Simulation summary

1. tetragonal F4Gd3S2 (I4/mmm, No. 139): GGA-PBEsol density of states within about 0.2 eV of the Fermi level 2.530 states/eV per atom, spin polarisation near the Fermi level -97.81 %, largest spin moment on one atom 6.760 μB
2. B2 NiTi (Pm-3m): MACE-MPA-0 (machine-learned potential) volume 13.7 Å³/atom; vs experimental value: NiTi (P21/m): volume = 13.64 Å³/atom (diffraction)
3. tetragonal AsW (P4/nmm, No. 129), on the lattice of WSi: r2SCAN meta-GGA (remark: doubtful: differences from other cells or methods may come from unequal k-meshes, smearings or other settings) shear modulus (Hill average) 168.2 GPa, Young's modulus (Hill average) 432.5 GPa, elastic constant C11 536.1 GPa, elastic constant C12 267.7 GPa, elastic constant C13 219.4 GPa, elastic constant C33 544.6 GPa
4. tetragonal Rh6SbTa (P4/mmm, No. 123), -3.6% uniaxial strain along [110]: r2SCAN meta-GGA density of states within about 0.2 eV of the Fermi level 0.583 states/eV per atom, energy relative to the unstrained cell 25.02 meV/atom, uniaxial stress, positive in tension -15.80 GPa